crystal  space group  case  theory  remark  result  lab value
Nb2V3Fe  R-3m  -3% biaxial strain in the (0001) plane  DFT-r2SCAN  -  cell length a 4.871 Å; lattice parameter c 12.31 Å; D_calc 7.767 g cm⁻³; average nearest-neighbor distance 2.584 Å; minimum first-shell distance around Fe 2.488 Å; maximum first-shell Fe–neighbour separation r_max 2.488 Å  -
Y2Pt2In  Immm  -  DFT-PBEsol  -  density of states N(E) averaged over approximately E_F ± 0.2 eV 0.582 states/eV per atom; modulus of rigidity (Hill average) 38.67 GPa; Hill Young's modulus E_H 104.4 GPa; Poisson's ratio (Voigt–Reuss–Hill average) 0.350; polycrystalline longitudinal sound velocity 3.973 km/s; v_t (polycrystal) 1.910 km/s  -
ZrNb5  Cmmm  -  SevenNet-0 (machine-learned potential)  without LO-TO splitting  highest-frequency Γ mode without LO–TO splitting 158 cm-1  -
Ba2ZnCuP2  P-6m2  -  PET-OMat-S (machine-learned potential)  -  lowest Γ-point phonon frequency excluding acoustic modes (imaginary reported as negative) 55.00 cm-1  -
CdSb2  I4122  +1.5% (110) biaxial strain, out-of-plane dimension fixed  DFT-PBEsol  without LO-TO splitting  highest-frequency Γ mode without LO–TO splitting 168 cm-1  -
Ge7Si3  R3m  -  Tersoff (force field)  -  average volume per atom 21.8 A^3/atom  -
Na2LiBrI2  Cmcm  -  evGW0@PBEsol  -  theoretical bandgap 5.84 eV  -
Ta2O5 (tantalum pentoxide)  Cmmm  ε_biax = +2% in the (001) plane  DFT-HSE06  -  theoretical lowest direct bandgap 4.228 eV  unstrained Ta2O5 (Amm2): band gap 4.0 eV (powder, diffuse reflectance)
K2LiAs  R3m  -  optB88-vdW  doubtful: it relaxed to a cell whose proportions differ from the given one's by over 8%  theoretical bandgap 0.56 eV  -
ordered W0.375Mo0.625  P4mm  -  DFT-PBEsol  -  resistivity ρ at 300 K 6.2 micro-ohm cm  -
BaAuSi3  I4mm  -  optB88-vdW  -  E_form -0.40 eV/atom  -
HfTi2SnC4  P3m1  -  DFT-r2SCAN  doubtful: two programs disagree under PBEsol  m_h* (harmonic average over directions) 0.793 m₀  -
T2-MgAl2C2  -  -  DFT-r2SCAN  -  cell length a 3.370 Å; lattice parameter c 5.772 Å; D_calc 2.993 g cm⁻³; average nearest-neighbor distance 2.099 Å; average nearest-neighbor distance around Mg (CN = 12) 2.650 Å  a = 3.368 Å
chalcostibite copper antimony disulfide  -  ε_biax = -1.2% in the (100) plane  DFT-r2SCAN  -  average volume per atom 20.6 A^3/atom  unstrained CuSbS2 (Pnma): volume 20.69 Å³/atom (diffraction)
ordered Zr0.5Hf1.5AlC  P3m1  at the lattice parameters of ZrNb3Al2C2  DFT-PBEsol  doubtful: the average over energy may be far from the value at the Fermi level itself, and can even change the other way  density of states N(E) averaged over approximately E_F ± 0.2 eV 0.381 states/eV per atom  -
Ir2RhAl3  Cmmm  ε_biax = +2% in the (001) plane  DFT-PBEsol  -  density of states N(E) averaged over approximately E_F ± 0.2 eV 0.381 states/eV per atom; strain-induced change in total energy 12.48 meV/atom; mean in-plane stress (negative in compression) 7.197 GPa  -
RbInI2  C2/c  -  DFT-r2SCAN  doubtful  average electron effective mass 0.53 m₀  -
LuScSi  I4/mmm  -  DFT-r2SCAN  -  elastic stiffness coefficient c33 212.1 GPa; elastic stiffness coefficient c44 55.15 GPa; Poisson's ratio (Voigt–Reuss–Hill average) 0.212; polycrystalline longitudinal sound velocity 5.036 km/s; v_t (polycrystal) 3.045 km/s; elastic Debye temperature θ_D 359.5 K  -
ScAl2CNO  R-3m  -  MACE-MPA-0 (machine-learned potential)  -  lowest Γ-point phonon frequency excluding acoustic modes (imaginary reported as negative) 106.1 cm-1  -
ordered BeZn1.5Cd0.5Se2Te  P1  -  DFT-r2SCAN  -  average electron effective mass 0.16 m₀  -
Au2SiS3  Cc  -  DFT-HSE06  -  average volume per atom 23.8 A^3/atom  -
ordered YSc0.5Ga0.5N2  Pmmm  -  DFT-PBEsol  without LO-TO splitting  highest-frequency Γ mode without LO–TO splitting 627 cm-1  -
K2BaMo2O8  R-3m  -  HSE06+BSE  -  E_B of the lowest-lying direct exciton 2.614 eV; spectral position of the lowest-energy bright exciton 3.729 eV; n at 589 nm including e–h interaction 1.843  -
ordered HgS0.5Te0.5  P3m1  -  Stillinger-Weber (force field)  -  lowest Γ-point phonon frequency excluding acoustic modes (imaginary reported as negative) 20.43 cm-1  -
Cu3Co4Ge2  P-3m1  -  MACE-MPA-0 (machine-learned potential)  without LO-TO splitting  highest-frequency Γ mode without LO–TO splitting 242 cm-1  -
MgSn2S2Se  I4/mmm  -  DFT-HSE06  -  D_calc 4.690 g cm⁻³; average nearest-neighbor distance 2.659 Å; cell length a 4.029 Å; lattice parameter c 17.66 Å; average distance from the Sn site to its 6 nearest neighbors 2.960 Å  -
BaRh3B2  P6/mmm  -  mBEEF  -  E_form -0.45 eV/atom  -
Ta5Cr  P4/mmm  -  DFT-PBEsol  -  density of states N(E) averaged over approximately E_F ± 0.2 eV 1.214 states/eV per atom  -
MgGeO3  R32  -  MS0  -  average volume per atom 9.6 A^3/atom  MgGeO3 (C2/c): volume 10.88 Å³/atom (293 K, diffraction)
ordered Ga0.25Al0.75P0.25As0.75  R3m  -  GW (G₀W₀@HSE06)  -  theoretical lowest direct bandgap 2.517 eV  -
Zr2PtCuAl4  Amm2  -  PET-MAD-S 1.6 (machine-learned potential)  -  average volume per atom 16.7 A^3/atom  -
K3F2Br  Immm  -  r²SCAN+rVV10  doubtful  m_h* (harmonic average over directions) 1.492 m₀  -